DFT results

## DyTaO4 (P2/c)
HSE06 results
volume: 12.2 Å^3/atom
expt.: volume 12.36 Å³/atom (diffraction)

## Nb25O40Sr4 (P2/m, #10), (001) slab
r2SCAN results
surface energy σ: 0.73 J m⁻²

## BaHgS2 (Pmc21, #26)
r2SCANh results
theoretical energy band gap: 2.00 eV

## TlAgSe (Pnma)
r2SCAN+rVV10 results
E_f: -0.30 eV per atom
expt.: formation enthalpy -74.3 kJ/mol (298 K, EMF)

## θ-Al2O3 (C2/m)
Boltzmann equation in r2SCAN results
ratio of coherence conductivity κc to total lattice thermal conductivity κL at room temperature (BTE with the r2SCAN functional): 1.15 %
κph anisotropy ratio (max/min, 300 K, r2SCAN-BTE): 1.78
lattice contribution to the thermal conductivity along the least conducting axis at room temperature, calculated by solving the BTE with the r²SCAN functional: 28.46 W m-1 K-1
mean phonon Γ/ω at room temperature (r2SCAN BTE): 0.69 %
average lattice thermal conductivity at room temperature (r2SCAN): 38.18 W m-1 K-1
expt.: Al2O3 (hexagonal, R-3c): thermal conductivity 30 W/(m K)

## AlRe (P4/nmm, #129)
r2SCAN results
E_f: -0.36 eV per atom

## Sc5SbTe4 (I4/m), (310) surface
r2SCAN results
work function: 3.20 eV

## Te3Y4Zn (Cmcm, #63), wavelength: 633, thickness: 10
r2SCAN+rVV10 results
a* minus b* in the CIE L*a*b* colour space: -3.7